When MgPb3Sn2Se6 [P3m1, no. 156] is calculated with hybrid DFT (HSE06), the computed minimum vertical band gap is 0.391 eV.
We ran DFT (r2SCAN) on BSe [R-3m] and found that its computed minimum vertical band gap is 3.392 eV.
When LaCuOSe [P4/nmm] is calculated with hybrid DFT (HSE06), the computed minimum vertical band gap is 2.687 eV. Experimentally, it has a band gap of 2.8 eV (powder, diffuse reflectance absorption edge).
When In2BP3 [Imm2, no. 44] is calculated with ωB97X (remark: doubtful: the run may have ended in a false, metastable or unconverged electronic or spin state), the computed minimum vertical band gap is 5.962 eV.
We ran SCAN0 on Al5P3As2 [R3m] (+2.4% biaxial strain in the (0001) plane) and found that its computed minimum vertical band gap is 3.668 eV.
When SrAl2Te4 [P4/nbm, no. 125] (-1% biaxial strain in the (110) plane) is calculated with hybrid DFT (HSE06), the computed minimum vertical band gap is 2.113 eV.
When BeNbOsGa [F-43m, no. 216] is calculated with CAM-B3LYP, the computed minimum vertical band gap is 3.099 eV.
When Tl2YbCl4 [I4/mmm, no. 139] is calculated with rMS-RPBEl (remark: 4f levels left out), the computed minimum vertical band gap is 4.535 eV.
We ran hybrid DFT (HSE06) on rock-salt gallium nitride [Fm-3m, no. 225] (+2% uniaxial strain along [001]) and found that its computed minimum vertical band gap is 3.838 eV. Measurements on unstrained GaN (P63mc) find a band gap of 3.4 eV (bulk).
We ran hybrid DFT (HSE06) on CsK3Au2Bi2 [Pm, no. 6] and found that its computed minimum vertical band gap is 1.262 eV.
When lanthanum fluorosulfide (LaSF) [P-6m2, no. 187] is calculated with LDA (VWN), the computed minimum vertical band gap is 1.481 eV. When LaSF (P4/nmm) is measured, the band gap is 2.8 eV (optical absorption edge).
We ran HSE06+D3(BJ) on arsenic trifluoride (AsF3) [Pna2_1, no. 33] (at 4.5 GPa) and found that its computed minimum vertical band gap is 6.623 eV.
When SrSb2SnO6 [R3, no. 146] is calculated with HSE12, the computed minimum vertical band gap is 4.566 eV.
We ran PBEsol+U on double perovskite MgLa2TiO6 and found that its computed minimum vertical band gap is 3.677 eV.
When NaCdIrH6 [F-43m, no. 216] is calculated with r2SCAN+SOC, the computed minimum vertical band gap is 3.970 eV.
We ran hybrid DFT (HSE06) on SrPbSe2 [R-3m, no. 166] (on the lattice of CaPbSe2) and found that its computed minimum vertical band gap is 2.097 eV.
When Pb2Sn2Se2TeS [Cm, no. 8] is calculated with r2SCAN0, the computed minimum vertical band gap is 1.468 eV.
When MgZn4Se4Te [Imm2, no. 44] (on the lattice of CdZn4Se4Te) is calculated with hybrid DFT (HSE06), the computed minimum vertical band gap is 2.093 eV.
We ran hybrid DFT (HSE06) on CsRbLiRhBr6 [P3m1, no. 156] (+1.5% biaxial strain in the (11-20) plane) and found that its computed minimum vertical band gap is 2.908 eV.
When AsOBr [P4/nmm, no. 129] (on the lattice of SbOBr) is calculated with DD-RSH-CAM, the computed minimum vertical band gap is 1.905 eV.
When AlB4N5 [Imm2, no. 44] (at 6 GPa) is calculated with hybrid DFT (HSE06), the computed minimum vertical band gap is 4.724 eV.
When B2PSb [R3m] (at 4 GPa) is calculated with DFT (LDA), the computed minimum vertical band gap is 1.669 eV.
When ordered AlAs0.8Sb0.2 [R3m, no. 160] is calculated with hybrid DFT (HSE06), the computed minimum vertical band gap is 1.555 eV.
When potassium azide (KN3) [P4/mmm, no. 123] is calculated with DFT (LDA), the computed minimum vertical band gap is 3.328 eV.